With DFT (PBEsol), we obtain for ZnAlNO (Pca2_1, orthorhombic) an elastic Debye temperature of 605.9 K.
Calculations on CuSnBi (P6_3mc, hexagonal) (external pressure of 1 GPa) with r2SCAN meta-GGA (remark: without LO-TO splitting) yield a highest zone-center phonon frequency of 175 cm-1.
Calculations on Hg2SnPbP4 (I-4, tetragonal) with HSE06 hybrid DFT yield a volume of 26 Å³/atom.
Calculations on V4Ga2CN (P-3m1, trigonal) with SCAN+rVV10 (remark: doubtful: the average over energy may be far from the value at the Fermi level itself, and can even change the other way) yield a density of states within about 0.2 eV of the Fermi level of 0.607 states/eV per atom.
With PET-OMat-S (machine-learned potential), we obtain for MoCo (P4/mmm, tetragonal) (biaxially strained by -1% in the (001) plane) an energy relative to the unstrained cell of 3.512 meV/atom and a mean in-plane stress, positive in tension of -4.409 GPa.
With HSE06 hybrid DFT, we obtain for Ba4H4At3Cl (I4mm, tetragonal) a calculated band gap of 3.9 eV.
With DFT (PBEsol), we obtain for AcAg2BSe2S2 (C2, monoclinic) a transverse speed of sound in a polycrystal of 1.929 km/s and an elastic Debye temperature of 234.9 K.
Calculations on Sr2RuN2 (I4/mmm) with DFT (PBEsol) (remark: without LO-TO splitting) yield a highest zone-center phonon frequency of 819 cm-1.
Calculations on BaAu2O4 (I41/a) (-1.2% uniaxial strain along [001]) with r2SCAN+D3(BJ)-ATM yield a volume of 15 Å³/atom. When unstrained BaAu2O4 (I41/a) is measured, the volume is 15.14 Å³/atom (diffraction).
Calculations on CsClF2 (R-3m, rhombohedral) with MS1 yield a volume of 31 Å³/atom.
With PET-MAD-S 1.6 (machine-learned potential), we obtain for BaCa2I5Br (Cm, monoclinic) a volume of 44 Å³/atom.
Calculations on SrLiO2 (P4/mmm) with PBEsol+D3(BJ) yield a density of states within about 0.2 eV of the Fermi level of 0.846 states/eV per atom and a mean Fermi velocity of 2.380 10⁵ m/s.
With MACE-MPA-0 (machine-learned potential), we obtain for ZrAgAl (I4mm, tetragonal) a formation energy of -0.3 eV/atom.
With r2SCAN meta-GGA, we obtain for K2GeCl6 (I4/m, tetragonal) ([100]–[001] shear strain: +3%) a lowest optical phonon at the zone centre (negative if imaginary) of 24.98 cm⁻¹, a mean electronic relative permittivity of 2.830 and a long-wavelength refractive index (mean over directions) of 1.682.
Calculations on Cu4Ag4Ge (I4/mmm, tetragonal) with r2SCAN+D3(BJ) yield a volume of 14 Å³/atom.
With r2SCAN meta-GGA, we obtain for KAlSiO4 (I-4, tetragonal) a formation energy of -3.0 eV/atom. Experimentally, K2Al2Si2O8 (phase not stated) has a formation enthalpy of -4217.1 kJ/mol (298 K).
Calculations on quaternary Heusler VFeCoSi with r2SCAN-L yield a volume of 11 Å³/atom.
Calculations on MgLaAgSiGe (C222_1, orthorhombic) with DFT-LDA yield a volume of 20 Å³/atom.
With r2SCAN meta-GGA, we obtain for La2Pt2SbP (P3m1, trigonal) a resistivity times mean free path, ρλ (along c) of 94.00 10⁻¹⁶ Ω m².
With r2SCAN meta-GGA, we obtain for Ga2Al2BSb5 (R3m, rhombohedral) a volume of 27 Å³/atom.
Calculations on Cu4SnSiS6 (Cm, monoclinic) (biaxially strained by -2.4% in the (001) plane) with HSE06 hybrid DFT yield a calculated smallest direct gap of 1.535 eV, an energy relative to the unstrained cell of 9.649 meV/atom and a mean in-plane stress, positive in tension of -3.457 GPa. When unstrained Cu2Sn0.5Si0.5S3 (alloy, Cc) is measured, the band gap is 1.4 eV.
Calculations on BeHg2STe2 (P6_3mc, hexagonal) with DFT (PBEsol) yield a formation energy of -0.2 eV/atom.
Calculations on SnZrI6 (R-3, rhombohedral) with HSE06 hybrid DFT yield a lowest optical phonon at the zone centre (negative if imaginary) of 10.43 cm⁻¹.
Calculations on Au5Ag (P2/m, monoclinic) with r2SCAN meta-GGA yield a lattice constant a of 4.142 Å, a lattice constant b of 4.145 Å, a lattice constant c of 6.442 Å, a density of 17.29 g/cm³, a mean distance to the nearest neighbour of 2.892 Å and a mean distance from Ag to its 12 nearest neighbours of 2.910 Å.
With AM05, we obtain for AlBN2 (R3m, rhombohedral) a calculated smallest direct gap of 3.738 eV.
Calculations on CrMoPd8 (P4/m) with BEEF-vdW (remark: not the ground state) yield a net magnetic moment of 0.3 μB/atom.
Calculations on barium silicofluoride (R-3m, rhombohedral) (uniaxial [0001] strain of +2%) with DFT-LDA yield a volume of 12 Å³/atom. Experiment gives unstrained BaSiF6 (R-3m) a volume of 13.08 Å³/atom (diffraction).
Calculations on ScHfP2 (C2/m, monoclinic) with vdW-DF3-opt2 yield a volume of 18 Å³/atom.
Calculations on Pb4CdS5 (R-3m, rhombohedral) with DFT-LDA yield a calculated smallest direct gap of 0.452 eV.
With PET-MAD-S 1.6 (machine-learned potential), we obtain for InAl3P2Sb2 (Cm) a shear modulus (Hill average) of 31.10 GPa, a Young's modulus (Hill average) of 79.68 GPa, a highest zone-centre vibration of the computed cell of 385.2 cm⁻¹, a Poisson's ratio (Hill average) of 0.281, a Vickers hardness (empirical estimate) of 4.696 GPa and a longitudinal speed of sound in a polycrystal of 5.050 km/s.
With optB88-vdW, we obtain for AuCu2Zn (Pmmm, orthorhombic) (remark: doubtful: it includes the strain energy of another functional's geometry) a formation energy of -0.1 eV/atom.
With DFT-LDA, we obtain for ZrCuAg2 (I4/mmm, tetragonal) a formation energy of 0.0 eV/atom.